Measurements on bulk NbAs (I41md) find a band gap of 0 eV (metallic, no gap).
Q: What does HSE03 give for NbAs(1 1 0) surface (I4_1md) (3.6 Å thick layer)?
A: The calculated band gap is 0.00 eV.

Task: estimate the optB88-vdW result for YInGa3Al3N8 (Pm).
Answer: calculated band gap 1.97 eV

Task: estimate the DFT-PBEsol result for ordered Mo0.75W0.25Si2(0 1 0) surface (Immm) (3.9 Å thick layer) (remark: doubtful: it includes the strain energy of another functional's geometry).
Answer: surface energy 2.59 J/m2

Q: What does r2SCAN+rVV10 give for layered perovskite Sr2VO4(0 0 1) surface (18.8 Å thick layer) (remark: doubtful: it includes the strain energy of another functional's geometry)?
A: The surface energy is 0.89 J/m2.

Task: estimate the DFT-PBEsol result for In (P6_3/mmc).
Answer: density of states within about 0.4 eV of the Fermi level 0.498 states/eV per atom

Task: estimate the DFT-PBEsol result for Mg2Bi3SbO12 (Cmm2).
Answer: formation energy -1.43 eV/atom

Q: What does r2SCAN+D3(BJ) give for a nanosheet of alpha-MgCl2 (R-3m) (thickness of 2 layers)?
A: The ionization energy is 8.57 eV.

Task: estimate the HSE06@PBE result for HfPtSe4 (C2/m).
Answer: calculated smallest direct gap 1.055 eV

Q: What does LAK give for the (11-20) surface of BeZn2S3 (P3m1) (5.5 Å film)?
A: The calculated smallest direct gap is 3.370 eV.

Task: estimate the DFT-PBEsol result for Vac_Sn^× in ordered Sn0.5Ge0.5 (Pmma) (32-atom supercell).
Answer: density of states within about 0.4 eV of the Fermi level 0.237 states/eV per atom

Experiment gives undoped SnS1.4Se0.6 (alloy, P-3m1) a band gap of 1.65 eV (300 K, optical absorption).
Q: What does HSE06+D3(BJ) give for As_S (site 6 of 7) in ordered SnS1.4Se0.6 (P3m1) (4.76% As substitution) (remark: doubtful: differences from other cells or methods may come from unequal k-meshes, smearings or other settings)?
A: The calculated widest gap near the Fermi level is 0.350 eV, the calculated gap between filled and empty levels is 0.350 eV, the net spin moment of the cell is 1 μB and the largest spin moment on one atom is 0.251 μB.

Task: estimate the hybrid DFT (HSE06) result for Pb4CdSTe4(11-20) surface (R3m) (8.8 Å thick layer).
Answer: electron affinity 3.56 eV

Task: estimate the DFT-PBEsol result for Vac_N^× (next to 3 Ga and 1 In) in InGaAlN3 (P3m1) (24-atom host supercell, chemical potentials taken from the elemental phases).
Answer: formation energy 2.81 eV

Q: What does DFT-PBEsol give for AlIn3Sb3N (R3m)?
A: The volume is 27.5 Å³/atom.

Task: estimate the DFT-PBEsol result for SnSb(1 0 0) surface (I-4m2) (11.9 Å thick layer).
Answer: density of states within about 0.2 eV of the Fermi level 0.452 states/eV per atom

Q: What does PET-OMAD-S (machine-learned potential) give for Vac_Pd^× in L10 PtPd ((001) biaxial strain ε = -0.75%, 32-atom cell, Pt-rich limit)?
A: The formation energy is 1.29 eV.